Computed values

Experiment gives Al2O3 (C2/m) a volume of 9.37 Å³/atom (diffraction). According to revPBE+D3, theta-Al2O3 has a volume of 9 Å³/atom.
As measured, TiYGe (P4/nmm) has a volume of 20.85 Å³/atom (diffraction). At the MACE-MPA-0 (machine-learned potential) level, tetragonal TiYGe (P4/nmm) shows a volume of 21 Å³/atom.
In experiments on CdO (Fm-3m), the volume is 12.94 Å³/atom (diffraction). According to LDA, wurtzite CdO has a volume of 15 Å³/atom.
At the SevenNet-0 (machine-learned potential) level, Ba3SnRu2O9 (P-3m1) shows a volume of 14 Å³/atom.